| crystal | symmetry | case | functional | remark | result | experiment |
|---|---|---|---|---|---|---|
| Cs$_{2}$SnBrCl$_{3}$I$_{2}$ | Aem2 | - | r2SCAN | - | hole effective mass (harmonic mean over directions) 0.870 m_e; energy relative to the Fmm2 ordering 5.461 meV per atom | - |
| InGeP | P3m1 | lattice fixed to that of AlGeP | HSE06 | - | energy at which optical absorption first reaches 10 per micrometre 2.805 eV; optical reflectivity at a wavelength of 589 nm 30.24 %; refractive index n (λ = 589 nm) 3.441; k at 589 nm 0.080; refractive index n (λ = 193 nm) 2.067; k at 193 nm 3.093 | - |
| zircon-type LuVO$_{4}$ | - | uniaxial [110] strain of +0.5% | SevenNet-0 (machine-learned potential) | - | strain energy 0.085 meV per atom; applied uniaxial stress (σ > 0 for tension) 0.406 GPa | - |
| Ta$_{3}$W$_{2}$ | C2/m | - | PET-OMat-S (machine-learned potential) | - | bulk modulus 223 GPa | Ta0.6W0.4 (alloy, Im-3m): bulk modulus 237.9 GPa (298 K, ultrasonic pulse superposition) |
| NiPt$_{3}$Si$_{8}$ | Pm$\bar{3}$m | +2.4% (110) biaxial strain | PBEsol | - | near-Fermi-level density of states (DOS, window half-width ≈ 0.4 eV) 0.355 states/eV per atom; average in-plane normal stress (+ tensile, − compressive) 3.973 GPa | - |
| CaScS$_{2}$ | R$\bar{3}$m | - | SCAN | - | cell volume per atom 20 Å3/atom | - |
| Hf3Ru2Ni | I4/mmm | I4/mmm order with 56% unlike pairs | HSEsol | - | near-Fermi-level density of states (DOS, window half-width ≈ 0.4 eV) 0.430 states/eV per atom | - |
| MgHf$_{2}$Pt$_{4}$Zn | R$\bar{3}$m | - | MACE-MPA-0 (machine-learned potential) | - | second-order elastic constant C$_{11}$ 147.7 GPa; second-order elastic constant C$_{12}$ 200.0 GPa; second-order elastic constant C$_{13}$ 117.2 GPa; second-order elastic constant C$_{33}$ 238.2 GPa; second-order elastic constant C$_{44}$ -73.75 GPa | - |
| tetragonal Fe6NiPtN2 | I4/mmm | - | BEEF-vdW | - | net magnetization 1.6 μB per atom | - |
| V$_{3}$Ru$_{2}$Fe$_{2}$ | C2/m | parallel spins | r2SCAN | - | net magnetization 0.4 μB per atom | - |
| Zr$_{2}$MnIr$_{2}$RuAl$_{2}$ | P$\bar{4}$m2 | - | PBEsol | - | near-Fermi-level density of states (DOS, window half-width ≈ 0.2 eV) 0.611 states/eV per atom; DOS spin polarization near E$_{F}$ -81.20 %; highest spin magnetic moment among all atomic sites 0.946 μB | - |
| LiNbO3-type ZnTiO$_{3}$ | - | - | MS1 | - | computed E$_{g}$ (direct) 3.397 eV | ZnTiO3 (R-3): band gap 3.1 eV |
| Bi$_{3}$SbV$_{4}$O$_{16}$ | P2 | ε$_{biax}$ = +1.6% in the (100) plane, all other strains zero | revM06 | - | computed E$_{g}$ (direct) 4.954 eV | - |
| Al4ZrGeS10 | Amm2 | - | LDA | doubtful: it includes the strain energy of another functional's geometry | ΔH$_{f}$ -1.0 eV atom⁻¹ | - |
| Mg$_{4}$PbP$_{2}$As$_{2}$ | P4/mmm | - | PBEsol | doubtful: the average over energy may be far from the value at the Fermi level itself, and can even change the other way | near-Fermi-level density of states (DOS, window half-width ≈ 0.2 eV) 0.603 states/eV per atom | - |
| ScHI$_{2}$ | R3m | shear strain of +1.5% between the [1$\bar{1}$00] and [0001] directions | HSE03 | - | computed E$_{g}$ (direct) 3.127 eV; hole effective mass (harmonic mean over directions) 0.895 m_e | - |
| AuIn$_{5}$S$_{4}$Se$_{4}$ | P$\bar{4}$2m | - | SevenNet-0 (machine-learned potential) | without LO-TO splitting | top zone-centre optical mode 266 1/cm | - |
| SnIn$_{2}$Se$_{4}$ | R$\bar{3}$m | - | r2SCAN+rVV10 | - | ΔH$_{f}$ -0.6 eV atom⁻¹ | - |
| Fe$_{5}$CoAl$_{2}$ | Pbam | - | LDA (VWN) | - | net magnetization 1.6 μB per atom | - |
| VNbWRu3 | P4mm | - | revTPSS | doubtful: it includes the strain energy of another functional's geometry | ΔH$_{f}$ -0.1 eV atom⁻¹ | - |
| AgCuS | Cmcm | - | SevenNet-0 (machine-learned potential) | - | frequency of the lowest Γ-point optical mode (negative values denote imaginary frequencies) 33.58 1/cm | - |
| C$_{6}$H$_{12}$Se$_{2}$ | P$\bar{1}$ | under 1 GPa pressure | HSE06+D3 | - | distance from carbon to the furthest atom in its first coordination sphere 1.487 angstrom; volume change -9.223 % | - |
| TiMo$_{4}$Co | C2/m | - | PET-OMat-S (machine-learned potential) | - | Hill shear modulus 64.88 GPa; VRH Young's modulus 175.8 GPa; ν$_{VRH}$ 0.355; polycrystalline longitudinal sound velocity 5.653 km/s; transverse elastic wave velocity in the polycrystal 2.681 km/s; Debye temperature (elastic) 363.8 K | - |
| Cs$_{4}$MoS$_{4}$ | P$\bar{4}$3m | lattice fixed to that of Rb$_{4}$MoS$_{4}$ | HSEsol | - | net magnetization 0.2 μB per atom | - |
| Na$_{2}$InBiBr$_{6}$ | R3 | - | r2SCAN | - | hole effective mass (harmonic mean over directions) 0.899 m_e | - |
| K2NiF4-type Ca2GeO4 | I4/mmm | - | HSE06 | - | computed E$_{g}$ (direct) 5.640 eV; median optical transition energy 11.68 eV | - |
| Sc$_{2}$BiSbO$_{6}$ | R3 | - | PBEsol | - | cell volume per atom 14 Å3/atom | - |
| Ga$_{4}$AlBP$_{6}$ | P3m1 | - | GW (G0W0 from HSE06) | - | computed band-gap energy 1.8 eV | - |
| Sr$_{3}$CoN$_{3}$ | Cmcm | - | N12 | - | net magnetization 0.0 μB per atom | - |
| Sr2PtCu | P63/mmc | +1.5% biaxial strain in the (0001) plane | r2SCAN | - | cell volume per atom 33 Å3/atom | - |
| SrTa$_{2}$As$_{2}$O$_{11}$ | Cm | - | PET-MAD-S 1.6 (machine-learned potential) | - | frequency of the lowest Γ-point optical mode (negative values denote imaginary frequencies) -78.16 1/cm | - |
| Mg$_{3}$HfAu$_{4}$ | P4/mmm | - | PBEsol | - | second-order elastic constant C$_{33}$ 128.7 GPa; second-order elastic constant C$_{44}$ 61.83 GPa; ν$_{VRH}$ 0.384 | - |